Simulation summary

monoclinic gallium aluminum nitride GaAl2N3 [#6] by r2SCAN meta-GGA -> calculated largest gap near E_F 3.647 eV, calculated highest occupied to lowest unoccupied eigenvalue gap 3.647 eV [experiment: GaAl2N3 (alloy, P63mc): band gap = 4.87 eV (film, optical transmittance and reflectance)]
cubic potassium magnesium hydride KMgH3 [#221] by HSE06@PBE -> calculated largest gap near E_F 3.643 eV, calculated highest occupied to lowest unoccupied eigenvalue gap 3.643 eV